First-principles data

HSE03 run on AgAuCuLa (space group R3m, no. 160) finished: cell volume per atom = 22.1 Å³ per atom
r2SCAN run on RbCsZn2As2 (space group P-3m1) finished: heat of formation = -0.57 eV atom⁻¹
r2SCAN run on Mg7Se6Te (space group R3m, no. 160) finished: lowest zone-center optical phonon frequency (negative if imaginary) = 25.43 cm-1
SevenNet-l3i5 (machine-learned potential) run on AlNiPtHf (space group F-43m, no. 216) (remark: without LO-TO splitting) finished: highest-frequency Γ mode without LO–TO splitting = 231 cm-1
TASK run on GaAgSe2O8 (space group C2/m, no. 12), -3% biaxial strain in the (001) plane, other dimensions held finished: theoretical band gap Eg = 2.50 eV
optB86b-vdW run on CuMn3 (space group Pm-3m, no. 221), on the lattice of Mn3Pt finished: DOS within ~0.2 eV of EF = 1.842 states/eV per atom, ⟨vF⟩ = 2.116 10⁵ m/s, maximum spin magnetic moment on a single atom = 0.000 μ_B
PBEsol run on MoAs2 (space group C2/m), +3% uniaxial strain along [001] finished: lowest zone-center optical phonon frequency (negative if imaginary) = 131.2 cm-1
HSE06 run on MgCu2GeS2Te2 (space group Fmm2, no. 42), on the lattice of Cu2CdGeS2Te2 finished: theoretical lowest direct bandgap = 1.052 eV
r2SCAN run on potassium hexafluoroaurate (space group R-3, no. 148), on the lattice of RbAuF6 finished: average nearest-neighbor distance ⟨dNN⟩ = 2.040 Å, K-site bond length averaged over the 12 nearest neighbours = 2.988 Å
r²SCAN+D3(BJ) run on gamma′-gallium selenide (remark: doubtful) finished: c-axis phonon thermal conductivity κph at T = 300 K = 1.845 W/(m·K); vs experiment: GaSe (P-6m2): thermal conductivity = 2 W/(m K) (single crystal, along c, 300 K, read from curves of Guseinov & Rasulov 1966)
r2SCAN run on WAl (space group P4/nmm) finished: B0 = 199 GPa
HSE06 run on Cd2AsI (space group I-42d, no. 122), at 2 GPa finished: a-axis length = 6.366 Å, lattice parameter c = 12.83 Å, D_calc = 5.450 g/cm³, average nearest-neighbor distance ⟨dNN⟩ = 2.662 Å, distance from iodine to the closest atom in its first coordination shell = 3.037 Å, d_max from I to its first coordination shell = 3.037 Å
r2SCAN run on Na2GeMoN4 (space group I-4, no. 82), +0.8% uniaxial strain along [001] finished: mean lateral strain ε_lat = -0.284 %
LDA run on Bi2Sn2ZrTi (space group P4mm, no. 99) finished: B0 = 92 GPa
r2SCAN run on PtLi5 (space group P-62m, no. 189) finished: D_calc = 4.175 g/cm³, average nearest-neighbor distance ⟨dNN⟩ = 2.649 Å, a-axis length = 4.856 Å, lattice parameter c = 4.475 Å, Pt-site bond length averaged over the 12 nearest neighbours = 2.739 Å
LAK run on cesium tetrachloropalladate(II) (space group P4/mmm, no. 123) finished: theoretical band gap Eg = 1.96 eV
PET-OMAD-S+D3(BJ) (machine-learned potential) run on Ga7InSe6S2 (space group P3m1, no. 156) finished: elastic stiffness constant C44 = 15.24 GPa, ν_VRH = 0.252
PBEsol run on Nb2MoRu (space group Fm-3m) finished: heat of formation = -0.24 eV atom⁻¹
MACE-MPA-0 (machine-learned potential) run on ordered MgS0.8Te0.2 (space group R3m, no. 160) (remark: without LO-TO splitting) finished: highest-frequency Γ mode without LO–TO splitting = 377 cm-1
PET-OMat-S (machine-learned potential) run on PtNb4 (space group R-3m, no. 166) finished: heat of formation = -0.20 eV atom⁻¹
PBEsol run on GaSr2Ba (space group P4mm, no. 99) finished: B0 = 17 GPa
HSE06 run on Y2Pd2PBiO2 (space group P4mm) finished: heat of formation = -1.92 eV atom⁻¹
r²SCAN+SOC run on CrAg2O2 (space group P-3m1, no. 164) finished: DOS within ~0.2 eV of EF = 0.351 states/eV per atom, maximum spin magnetic moment on a single atom = 2.731 μ_B, maximum magnitude of the site-projected orbital moment = 0.026 μ_B
HSE06 run on K2ThCu2S4 (space group C2/m), at 3 GPa (remark: without LO-TO splitting) finished: highest-frequency Γ mode without LO–TO splitting = 323 cm-1